Computed values

* Mo2SSe2Te (P21/m, monoclinic), +1.2% (001) biaxial strain: r2SCAN+D3(BJ) average electron effective mass 0.74 m_e
* half-Heusler SnAuMg (F-43m, cubic), under an applied pressure of 1.5 GPa: PET-MAD-S 1.6 (machine-learned potential) mean atomic volume 22 Å3/atom; vs experiment: SnAuMg (F-43m) at ambient pressure: volume = 21.95 Å³/atom (diffraction)
* MgGeO3 (magnesium metagermanate) (Cm, monoclinic), under uniaxial strain of +0.5% in the [100] direction: DFT (PBEsol) total energy per atom referenced to zero strain 0.052 meV per atom, σ (uniaxial, tension positive) 0.510 GPa
* NiRu3Si8 (Pmmm, orthorhombic): DFT (PBEsol) ρ_calc 5.715 g/cc, average nearest-neighbor distance 2.366 Å, lattice parameter a 3.755 Å, lattice parameter b 5.977 Å, c-axis length 7.593 Å, average distance from the Ru site to its 8 nearest neighbors 2.451 Å
* Ga2Si2O7 (C2/c, monoclinic): MACE-MPA-0 (machine-learned potential) formation energy per atom -2.5 eV/atom
* FeMnTa (Amm2, orthorhombic): DFT (PBEsol) DOS within ~0.4 eV of EF 1.277 states/eV per atom, electron spin polarization in an energy window around EF -0.68 %, max. atomic spin moment ms 0.625 μ_B
* zinc blende cadmium monosulfide (F-43m, cubic), +2% (001) biaxial strain: DFT (PBE) mean atomic volume 26 Å3/atom; vs experiment: unstrained CdS (F-43m): volume = 24.81 Å³/atom (diffraction)
* Ni2Fe3Cr3C2 (P-4m2, tetragonal), under uniaxial strain of -0.8% in the [110] direction: DFT (PBEsol) (remark: doubtful) strain averaged over the two transverse directions 0.238 %